DFT results

Formula	Space group	Case	Theory	Remark	Volume [Å³/atom]	lab value
tetragonal CoAl2 intermetallic	I4/mmm, tetragonal	-	PBE	-	12.9	-
tetragonal ordered HgCl0.5I0.5	I4mm, tetragonal	-	r2SCAN+D3(BJ)	-	32.0	-
AgGaOS	Pmm2	-	PW91	-	18.0	-
CuPt-ordered In0.5Ga0.5P	R3m, rhombohedral	pressure: 3 GPa	PBEsol	-	21.9	-
orthorhombic LiZrNbCu intermetallic	Pmm2, orthorhombic	-	SevenNet-l3i5 (machine-learned potential)	doubtful: it relaxed to a cell whose proportions differ from the given one's by over 8%	16.8	-
Si5C4Ge	Imm2	-1% uniaxial strain along [010]	r²SCAN	-	11.9	-
trigonal copper indium gallium oxide Cu2InGaO4	P-3m1, trigonal	+1% isotropic strain within the (10-10) plane	PET-MAD-S 1.6 (machine-learned potential)	-	12.4	-
tetragonal manganese gallium germanide MnGaGe	P4/nmm, tetragonal	-	PBE	-	15.2	-
hexagonal ordered Ta0.5Nb0.5N	P-6, hexagonal	-1.5% isotropic strain within the (0001) plane	PBE	-	11.3	-
trigonal In2Ga2As3Sb	P3m1, trigonal	-	rev-vdW-DF2	-	27.8	-
orthorhombic RbPbI2Br	Pmmm, orthorhombic	pressure: 6 GPa	r²SCAN	-	35.9	-
trigonal indium gallium aluminum nitride In6GaAlN8	P3m1, trigonal	uniaxial strain ∥ [0001]: -4.5%	PBEsol	-	13.9	-
CaCu5-type LaCo5	-	+1.6% isotropic strain within the (11-20) plane	PET-OMat-S (machine-learned potential)	-	14.6	unstrained LaCo5 (P6/mmm): volume 14.96 Å³/atom (diffraction)
orthorhombic bismuth scandium oxide BiScO3	Pnma, orthorhombic	uniaxial strain ∥ [100]: -3%	SevenNet-l3i5 (machine-learned potential)	-	13.2	unstrained BiScO3 (C2): volume 13.73 Å³/atom (diffraction)
cubic niobium nitride NbN	Fm-3m, cubic	pressure: 5 GPa	r²SCAN	-	10.8	NbN (Fm-3m) at ambient pressure: volume 10.57 Å³/atom (diffraction)
monoclinic titanium tin platinum sulfide TiSnPt2S8	C2/m, monoclinic	+2.4% isotropic strain within the (001) plane	GFN1-xTB (tight binding)	doubtful: it relaxed to a cell whose proportions differ from the given one's by over 8%	19.7	-
AlB2-type TiB2	P6/mmm, hexagonal	-	PBE	-	8.5	volume 8.59 Å³/atom (diffraction)
NiSi2	Fm-3m	-	PET-OMat-S (machine-learned potential)	-	13.3	volume 13.17 Å³/atom (diffraction)
Ti3TaCo12	R-3m	-	MACE-MPA-0 (machine-learned potential)	-	11.8	-
tetragonal indium sodium sulfide InNaS	P4/mmm, tetragonal	-	PBE	-	27.9	-
Rb2NaBiCl6	P4/mmm	-	PET-MAD-S 1.6 (machine-learned potential)	-	32.1	-
orthorhombic barium vanadium phosphide BaV4P4	Cmce, orthorhombic	-	PBE	-	17.9	-
cubic BAs	-	-	PBE	-	13.9	volume 13.63 Å³/atom (diffraction)
tetragonal cobalt ruthenium silicide CoRuSi2	P4mm, tetragonal	pressure: 9 GPa	PBE	-	11.9	-
monoclinic Ag2NiSn intermetallic	Pm, monoclinic	-	PBE	-	17.5	-
Pb2SbI	P3m1	-	PET-OMat-S (machine-learned potential)	-	42.2	-
B1 AgCl	-	-	PBEsol	-	20.2	volume 21.33 Å³/atom (diffraction)
CsCl-type LiAu	Pm-3m	-	PET-MAD-S 1.6 (machine-learned potential)	-	15.0	-
YAl3N4	Pm-3m	-	PBEsol	-	10.3	-
monoclinic aluminum tantalum niobium oxide Al2TaNbO8	Cm, monoclinic	-1% isotropic strain within the (010) plane	PBE	-	11.9	-
tetragonal lithium manganese cobalt phosphide Li2MnCoP2	P-4m2, tetragonal	-0.5% isotropic strain within the (001) plane	MACE-MPA-0 (machine-learned potential)	-	13.3	-
rock-salt EuS	Fm-3m	+0.8% uniaxial strain along [111]	PBE	-	24.9	unstrained EuS (Fm-3m): volume 26.58 Å³/atom (diffraction)